Computed values

compound; space group; case; functional; remark; result; experiment
antifluorite Li2Te; Fm-3m; -1% biaxial strain in the (001) plane; r2SCAN; -; "energy relative to the unstrained cell 0.797 meV/atom; mean in-plane stress, positive in tension -0.561 GPa"; -
BaHfSb2; R-3m, No. 166; -; HSE06; -; volume 32 Å³ per atom; -
weberite-type La3TaO7; -; uniaxially strained by -1% along [010]; r2SCAN; without LO-TO splitting; top optical phonon 841 cm⁻¹; -
MgZrTiO5; Cmc21, No. 36; -; mBEEF; -; energy of formation -3.4 eV per atom; -
InCdSb; P63mc, No. 186; -; HSE06; -; volume 28 Å³ per atom; -
Cr4N; Cmmm, No. 65; at 2.5 GPa; HSE06; without LO-TO splitting; top optical phonon 625 cm⁻¹; -
HfZrCS; P-6m2, No. 187; -; r2SCAN; -; energy of formation -1.6 eV per atom; -
Mo2ReSSe5; Cm, No. 8; (001) in-plane biaxial strain of -2.4%, no out-of-plane cell relaxation; r2SCAN+rVV10; -; "density of states within about 0.2 eV of the Fermi level 0.404 states/eV per atom; energy relative to the unstrained cell 13.04 meV/atom; mean in-plane stress, positive in tension -4.728 GPa"; -
Ba2HfPtO6; Fm-3m, No. 225; -; HSE06; -; computed smallest direct gap 3.260 eV; -
ordered Mg0.2Cd0.8S; I-4m2, No. 119; -; r2SCAN; without LO-TO splitting; top optical phonon 362 cm⁻¹; -
RbAuC2; P4/mmm; -4.5% uniaxial strain along [001], other dimensions held; PBEsol; -; "energy relative to the unstrained cell 77.50 meV/atom; uniaxial stress, positive in tension -23.29 GPa"; -
Hf2RhAl3; R-3m; -; r2SCAN; -; "density 8.992 g/cm³; mean distance to the nearest neighbour 2.719 Å; lattice constant a 5.252 Å; lattice constant c 12.54 Å; mean distance from the Rh site to its 6 nearest neighbours 2.582 Å"; -
Co2Ge (dicobalt germanide); Fm-3m, No. 225; -; LDA; -; density of states within about 0.4 eV of the Fermi level 1.461 states/eV per atom; -
ordered KAuSe1.5S0.5; Amm2, No. 38; -; r2SCAN; -; energy of formation -0.7 eV per atom; -
Cd4SSe3; Pmn21; at 4.5 GPa; PBEsol; without LO-TO splitting; top optical phonon 300 cm⁻¹; -
Ti2ZrNi4Sb4; I-42m, No. 121; -; PBEsol; -; volume 19 Å³ per atom; -
Fe6Co3SiGe2; C2/m, No. 12; -; HSE12s; -; net moment 2.1 μB per atom; -
Lu2S3 (lutetium(III) sulfide); C2/c, No. 15; -; TASK; -; computed smallest direct gap 2.946 eV; -
Sc4Nb3VSi4; I-42m; -; PBEsol+SOC; -; density of states within about 0.4 eV of the Fermi level 0.814 states/eV per atom; -
In2O3 (indium sesquioxide); R-3, No. 148; -; HSE06; -; computed smallest direct gap 2.790 eV; In2O3 (cubic, Ia-3): band gap 2.8 eV
Ag4C2S5O; P1, No. 1; -; PBEsol; doubtful; hole mass (harmonic mean over directions) 1.003 m_e; -
V4FeW3; Im-3m, No. 229; shear strain of +1.8% between the [110] and [001] directions; WC; -; computed band gap 0.0 eV; -
V2Os3; I4/mmm; -; AM05; -; energy of formation -0.1 eV per atom; -
SrRuTeO6; P312; at 5 GPa; HSE06; -; net moment 0.2 μB per atom; -
AuCu3; Pmm2, No. 25; -; PET-MAD-S 1.6 (machine-learned potential); -; energy of formation 0.0 eV per atom; AuCu3 (Pm-3m): formation enthalpy -29 kJ/mol (320 K)
kagome iron monogermanide; -; uniaxially strained by -2.4% along [1-100]; PBEsol; -; volume 14 Å³ per atom; unstrained FeGe (P213): volume 12.89 Å³/atom (diffraction)
Sr2YAgSe4; P2/m; at 4 GPa; PBEsol; -; computed band gap 0.3 eV; -
KTaO3; Pm-3m; +3.6% shear strain between [001] and [110]; r2SCAN; doubtful; lowest optical phonon at the zone centre (negative if imaginary) -60.83 cm⁻¹; -
AgGaO2 (silver gallate); I-42d, No. 122; -; PET-OMAD-S (machine-learned potential); -; lowest optical phonon at the zone centre (negative if imaginary) 56.65 cm⁻¹; -
In2S2Se; I41md, No. 109; -; PBEsol; -; long-wavelength refractive index (mean over directions) 2.284; -
ordered Cd0.8Hg0.2Se0.4Te0.6; R3m, No. 160; -; EV93; -; mean electron mass 0.07 electron masses; -
tetragonal manganese mononitride; -; uniaxially strained by -1.5% along [110]; AM05; -; computed band gap 0.0 eV; -